Computed values

## ThScMn4 [Cmc21]
r²SCAN results
magnetization M: 0.0 μB per atom

## Cu4La2Ba3O10 [#107]
PET-OMat, harmonic (on a structure that the potential relaxed and DFT didn't) results
minimum optical mode frequency at Γ from a machine-learning force field (MLFF, imaginary modes negative): 33 1/cm
highest Γ-point phonon frequency without LO-TO splitting (machine-learning potential): 638 1/cm
lowest cell-doubling zone-boundary phonon frequency (MLIP, imaginary modes shown as negative): -18 1/cm
most negative phonon frequency (MLIP, 0 if no imaginary modes): -18 1/cm
maximum phonon frequency (machine-learning potential): 638 1/cm

## InCu4Y [#216]
r²SCAN results
formation energy from the elements: -0.3 eV/atom

## NbCo2Al5 [I4/mmm]
r²SCAN results
magnetization M: 0.0 μB per atom

## BaLiP [#194]
LAK results
formation energy from the elements: -1.1 eV/atom

## Sn4Mn6HfAs2 [#191], double counting: fixed, kelvin: 600
PBEsol+DMFT at 600 K with a fixed double counting, paramagnetic results
calculated paramagnetic-phase band gap from dynamical mean-field theory: 0.0 eV
DMFT long-time local moment along one axis in the paramagnetic state, maximum over sites: 3.1 μB
largest DMFT instantaneous on-site magnetic moment (z component): 3.37 μB

## Co2RbF6 [#216]
r2SCAN+U results
maximum on-site magnetic moment: 3.13 μB
μ0M: 0.09 T
lowest energy among non-FM spin configurations, referenced to FM: -106 meV per magnetic atom

## Rh2Y3 [#148]
r²SCAN results
volume per atom: 23 Å³/atom

## MoGaO3 [#161]
r2SCAN+U results
volume per atom: 11 Å³/atom

## FeNiAs4 [P2/m]
r²SCAN results
volume per atom: 16 Å³/atom

## Ag2Ti3 [#139]
r²SCAN results
volume per atom: 17 Å³/atom

## CdLi3 [#221]
r²SCAN results
calculated Eg: 0.0 eV

## Ti2CsCl7 [#11]
r2SCAN+rVV10 results
magnetization M: 0.0 μB per atom

## Cu2GeSe3 [C2]
GGA-PBE results
magnetization M: 0.0 μB per atom

## RbInSe2 [I4/mcm], gap: HSE06, wavelength: 589, thickness: 500
r2SCAN+rVV10 with independent particles and HSE06's gap, where absorption reaches 1 per μm results
absorption onset (α = 1 μm⁻¹): 2.75 eV

## Hg2La [#191]
GGA-PBE results
density ρ: 11.08 g/cm^3
E_hull (compound itself excluded from the hull): -36 meV per atom
cohesive energy: 2.03 eV/atom
N(EF): 0.79 per eV per atom

## AlMgSiN3 [#9]
HSE results
volume per atom: 10 Å³/atom

## AuHg2AgO4 [#2]
HSE results
calculated Eg: 1.6 eV

## ScLiAsH [#187]
GGA-PBE results
formation energy from the elements: -0.8 eV/atom

## LiB3O5 [#36]
r²SCAN results
magnetization M: 0.0 μB per atom

## PtRhLaGeSi [#129]
r²SCAN results
volume per atom: 18 Å³/atom

## W2LiBO8 [#4]
r²SCAN results
magnetization M: 0.0 μB per atom

## Hf2CdSrO6 [#146]
r2SCAN+rVV10 results
calculated Eg: 3.4 eV

## NiCa2O4 [#139]
r²SCAN results
magnetization M: 0.0 μB per atom

## FeNa2O3 [#164]
r2SCAN+U results
formation energy from the elements: -1.5 eV/atom

## BiBeBa2N [#63]
r2SCAN+rVV10 results
formation energy from the elements: -0.9 eV/atom

## KCrBr3 [Pnma]
r²SCAN results
magnetization M: 0.8 μB per atom

## Hf2AlLiN4 [#119], no spin
r²SCAN results
density ρ: 8.91 g/cm^3
cohesive energy: 6.14 eV/atom

## RuMnLiBr6 [#146]
r2SCAN+U+rVV10 results
formation energy from the elements: -1.0 eV/atom

## PdLi2O2 [#71]
r2SCANh results
volume per atom: 10 Å³/atom
measured: volume = 10.41 Å³/atom (diffraction)

## RbFe2O4H [#40]
GGA-PBE results
maximum on-site magnetic moment: 3.14 μB
μ0M: 0.00 T
lowest energy among non-FM spin configurations, referenced to FM: -664 meV per magnetic atom

## FeLiAs [#119]
r²SCAN results
formation energy from the elements: -0.3 eV/atom